NaFeF4 (P21/c): theory against experiment

Volume
- calculated, r2SCAN+U: 12.8 Å³/atom
- calculated, PBE+U: 13.59 Å³/atom
- measured: 12.99 Å³/atom (diffraction)

Curie-Weiss temperature
- calculated, r2SCAN+U: -280 K
- measured: -325 K (powder, fit above 450 K, magnetic susceptibility)

Density
- calculated, r2SCAN+U: 3.35 g/cm³
- measured: 3.28 g/cm³ (NaNbO2F2 type, single crystal, measured density)